Simulation summary

[CHGNet 0.3.0 (machine-learned potential)] In₂CuGeO₆ (No. 187): average volume per atom = 12.1 Å^3/atom
[r²SCAN] mercury zinc telluride (HgZn₂Te₃) (No. 186): average volume per atom = 30.8 Å^3/atom
[MACE-MPA-0 (machine-learned potential)] platinum silicide (Pt₂Si₃) (No. 194), +1.6% (0001) biaxial strain: average volume per atom = 16.4 Å^3/atom
[GGA-PBE] strontium scandium niobium oxide (SrSc₂NbO₆) (No. 155): average volume per atom = 13.2 Å^3/atom
[MACE-MPA-0 (machine-learned potential)] Zn₄SeSTe₂ (No. 10): average volume per atom = 20.8 Å^3/atom
[PET-MAD-S 1.6 (machine-learned potential)] Cs2SnBr6 (Fm-3m): average volume per atom = 36.4 Å^3/atom
[LDA] delta1-MoN: average volume per atom = 9.7 Å^3/atom; vs measured: MoN (P63mc): volume 10.01 Å³/atom (diffraction)
[SevenNet-0 (machine-learned potential)] magnesium zinc oxide (MgZn₆O₇) (No. 8): average volume per atom = 12.4 Å^3/atom
[GGA-PBE] corundum-type Ti₂O₃ (No. 167), -1% uniaxial strain parallel to [112̄0]: average volume per atom = 10.5 Å^3/atom; vs measured: unstrained Ti2O3 (R-3c): volume 10.53 Å³/atom (diffraction)
[GGA-PBEsol] aluminum sulfide (Al₂S₃) (No. 167): average volume per atom = 17.1 Å^3/atom
[SevenNet-l3i5 (machine-learned potential)] intermetallic HfRe₂ (No. 194), +1.5% (0001) biaxial strain: average volume per atom = 17.5 Å^3/atom
[PET-OMAD-S (machine-learned potential)] gallium aluminum oxide (Ga₃AlO₆) (No. 8), -2.25% (010) biaxial strain: average volume per atom = 10.0 Å^3/atom